{"compound": "hexagonal Co1 Ga1 U1", "space_group": "P6̄2m", "method": "DFT (LDA)", "net moment [μB/atom]": 0.3, "measured": "saturation moment per atom = 0.2167 μB (spontaneous magnetization)"}
{"compound": "VRhCoPt", "space_group": "Pmmm", "method": "DFT-r2SCAN", "remark": "doubtful", "net moment [μB/atom]": 0.2}
{"compound": "cubic Mn2 Zr1", "space_group": "Fd3̄m", "method": "DFT (LDA)", "net moment [μB/atom]": 0.4}
{"compound": "cubic MnSi (manganese monosilicide)", "space_group": "P2₁3", "system": "lattice fixed to that of WSi", "method": "DFT-PBEsol", "net moment [μB/atom]": 1.0, "measured": "unstrained MnSi (phase not stated): saturation moment per atom = 0.2 μB (spontaneous moment)"}